PtTe [R-3m], +2.4% uniaxial strain parallel to [1-100]
functional: r²SCAN+D3(BJ)
lattice constant a: 4.017 Å
unit-cell parameter c: 20.02 Å
crystal density: 11.70 g/cm3
average distance from each atom to its closest neighbor: 2.603 Å
shortest Pt–neighbor distance in the first coordination shell: 2.603 Å
largest Pt–ligand distance in the first coordination shell: 2.736 Å
experiment: unstrained PtTe (ZrCl type, R-3m): a = 3.963, c = 19.983 Å (monoclinic structure described in idealised rhombohedral symmetry, hexagonal axes)

MgSiAs2 [Cm]
functional: r2SCAN
atomic volume: 23.5 Å3/atom

RbCaCO3F [P-6m2]
functional: PBEsol
stiffness matrix element C33: 107.3 GPa
stiffness matrix element C44: 20.50 GPa
VRH Poisson's ratio: 0.292
polycrystalline longitudinal elastic wave velocity vl: 5.307 km/s
transverse elastic wave velocity in the polycrystal: 2.877 km/s
Debye temperature ΘD from the average sound velocity: 389.0 K

In3BN3P [P3m1], +2% biaxial strain in the (11-20) plane, other dimensions held
functional: HISS
computed VBM–CBM gap: 0.38 eV

AlMoO₄ [Cmmm]
functional: r2SCAN
crystal density: 5.251 g/cm3
average distance from each atom to its closest neighbor: 1.895 Å
lattice constant a: 6.324 Å
unit-cell parameter b: 6.609 Å
unit-cell parameter c: 2.829 Å
mean bond length between the Mo site and its 6 nearest neighbours: 1.966 Å

PdRbCsH₄ [Pmmm]
functional: N12
bulk elastic modulus: 13 GPa

Hf2TiS5Se [Cm], +1.5% uniaxial strain along [100]
functional: HSE06+D3(BJ)
computed VBM–CBM gap: 1.03 eV

WZ InP, +0.5% uniaxial strain parallel to [1-100]
functional: LDA
computed VBM–CBM gap: 0.42 eV
experiment: InP (P63mc): band gap 1.42 eV (nanostructure, 300 K, photoluminescence)

ScInN2 [R3m], +1.5% uniaxial strain along [0001], other dimensions held
functional: r²SCANh
computed VBM–CBM gap: 2.14 eV

GaIr₂Mg [P4/mmm], -1.5% isotropic strain within the (100) plane
functional: AM05
mean density of states in a window of roughly ±0.2 eV centred on EF: 0.297 states/eV per atom
mean Fermi velocity ⟨vF⟩: 8.216 10⁵ m/s

BiAgBaS₃ [P2₁/m]
functional: r2SCAN
d_avg (S site to first-shell neighbours): 2.967 Å

TaSi5C6 [P3m1]
functional: rSCAN
remark: doubtful: it includes the strain energy of another functional's geometry
formation energy per atom: -0.19 eV/atom

SrNiGa3 [I4mm]
functional: OFR2
atomic volume: 18.6 Å3/atom

Pt₂La₂SbAs [C2/m]
functional: MS0
formation energy per atom: -1.33 eV/atom

RbAlF4 [P4/mmm]
functional: LDA
computed minimum direct band gap: 7.524 eV

Bi₂CuNi [P-3m1]
functional: HSE06
Debye temperature ΘD from the average sound velocity: 210.6 K

CuRu [P4mm]
functional: HSE06
computed VBM–CBM gap: 0.00 eV

RhRb₄O₄ [C2/m]
functional: SCAN+rVV10
magnetic moment per atom: 0.33 μB/atom

MgNi2Ga [P4/mmm]
functional: vdW-DF-cx
remark: without LO-TO splitting
highest Γ-point phonon frequency: 348 cm⁻¹

IrNaS₂ [P-3m1]
functional: LDA (VWN)
electron band mass: 0.36 m₀

MgAs₂O₆ [P-31m]
functional: TPSS
formation energy per atom: -1.64 eV/atom

Ag₂SrBaTe₂F₂ [P4mm]
functional: AM05
orientationally averaged effective hole mass (harmonic average): 0.446 m₀

Sn₂TiSSe₅ [P3m1]
functional: rVV10
arithmetic mean of the Voigt and Reuss shear moduli: 18.46 GPa
Young's modulus (Voigt–Reuss–Hill average): 47.20 GPa
stiffness matrix element C11: 100.8 GPa
stiffness matrix element C12: 28.52 GPa
stiffness matrix element C13: 17.64 GPa
stiffness matrix element C33: 35.49 GPa

BeCdGe2P4 [I-4]
functional: PBEsol
remark: without LO-TO splitting
highest Γ-point phonon frequency: 535 cm⁻¹